With DFT (PBEsol), we obtain for KNa2Sb (R3m, #160) (remark: without LO-TO splitting) a top optical phonon of 195 cm⁻¹.

Calculations on La5LiS8 (I-4, #82) with PET-OMat-S+D3(BJ) (machine-learned potential) (remark: without LO-TO splitting) yield a top optical phonon of 291 cm⁻¹.

With r2SCAN+rVV10, we obtain for CoAsS4 (C2/m) (remark: without LO-TO splitting) a top optical phonon of 393 cm⁻¹.

With SevenNet-l3i5 (machine-learned potential), we obtain for Ta6MoRh (Cmmm, #65) (remark: without LO-TO splitting) a top optical phonon of 180 cm⁻¹.

Calculations on CaMgLaWO6 (Cm) with SevenNet-0 (machine-learned potential) (remark: without LO-TO splitting) yield a top optical phonon of 702 cm⁻¹.

Calculations on ordered CdSe0.8Te0.2 (R3m, #160) with DFT (PBEsol) (remark: without LO-TO splitting) yield a top optical phonon of 193 cm⁻¹.

With DFT (PBEsol), we obtain for VIr2Ga (Fm-3m, #225) (remark: without LO-TO splitting) a top optical phonon of 233 cm⁻¹.

Experiment gives HfS2 (1T, P-3m1) a highest zone-centre phonon of 337.4 cm⁻¹ (single crystal, 300 K, Raman scattering). Calculations on hafnium disulfide (Pca2_1, #29) with MACE-MPA-0 (machine-learned potential) (remark: without LO-TO splitting) yield a top optical phonon of 331 cm⁻¹.